According to SG4, CsBrF6 (space group R-3m) (+1.5% biaxial strain in the (11-20) plane) (remark: without LO-TO splitting) has a maximum zone-center phonon frequency (no LO-TO splitting) of 546 1/cm. Measurements on unstrained CsBrF6 (R-3) find a highest zone-centre phonon of 562 cm⁻¹ (powder, Raman).